First-principles data

At the r²SCAN+rVV10 level, Cs2Se2 [#71] shows a volume of 47.0 Å³/atom.
At the r2SCAN level, Hf3NiS6 [#146] shows a rigidity modulus of 41 GPa and a Young's modulus of elasticity of 101 GPa.
At the r2SCAN level, the neutral Vac_{O} defect in Nb4Ag5O12 [#12] shows a net magnetic moment of the vacancy supercell relative to the pristine supercell of -1.88 Bohr magnetons.
According to r2SCAN, V2Ta2HfC4As [#194] has a computed band gap of 0.00 eV.
According to the study of a defect (r²SCAN, against HSE06's band edges), the Si_{P} defect in chalcopyrite MgSiP2 has an energy of formation of the defect with the Fermi energy at the gap centre, in the growth limit that favours it of 1.77 eV.
According to r²SCAN+rVV10, GaInMgS4 [#91] has a volume of 20.3 Å³/atom.
At the r2SCAN level, ZnPdLa [#62] shows an incompressibility of 78 GPa.
At the r²SCAN+rVV10 level, TaSr3F11 [#69] shows a volume of 13.9 Å³/atom.
As measured, WSi2 (I4/mmm) has a volume of 13.48 Å³/atom (diffraction). At the r2SCAN level, WSi2 [#15] shows a volume of 13.4 Å³/atom.
At the r2SCAN level, ZnCa2Si2O7 [#113] shows a rigidity modulus of 40 GPa and a Young's modulus of elasticity of 105 GPa.
According to HSE06, CaFeMoSb2P6O24 [#146] (carriers: both) (remark: without spin-orbit coupling) has a HSE06 conduction-band effective mass in the light-mass direction of 23.97 m0, a HSE06 electron effective mass along the heaviest direction of 30.87 m0, an assured electron density-of-states effective mass (HSE06) of 7.90 m0, an n-type Fermi surface complexity factor Nv*K* from HSE06 of 0.2, an assured electron complexity factor (HSE06) of 0.2 and a minimum vertical separation between the two lowest conduction bands near the CBM (HSE06) of 0.01 eV.
At the r2SCAN level, the (10-1) surface of CaO2 [#15] shows a surface energy γ of 0.58 J m⁻².